Calculated properties

1. PbCuCo2F8 [Cmmm]: r2SCAN+U net magnetic moment μ 0.00 μB per atom
2. TlMn2SbCl8 [C2/m]: r2SCAN+U+rVV10 net magnetic moment μ 0.00 μB per atom
3. PbRuF6 [P-1]: r²SCAN net magnetic moment μ 0.25 μB per atom
4. LaNpBr6 [P-6]: r2SCAN+U net magnetic moment μ 0.50 μB per atom
5. Ac2SnO2 [I4/mmm]: r2SCAN+rVV10 net magnetic moment μ 0.00 μB per atom
6. Ba3TiBi3 [Cmce]: r2SCAN+rVV10 net magnetic moment μ 0.14 μB per atom
7. half-Heusler GdPtBi: r2SCAN+rVV10 net magnetic moment μ 0.00 μB per atom; vs measured: saturation moment per atom 2.167 μB (single crystal, in a saturating field, 1.4 K, high-field magnetisation)
8. Sr2NpVO6 [P21/c]: r2SCAN+U net magnetic moment μ 0.40 μB per atom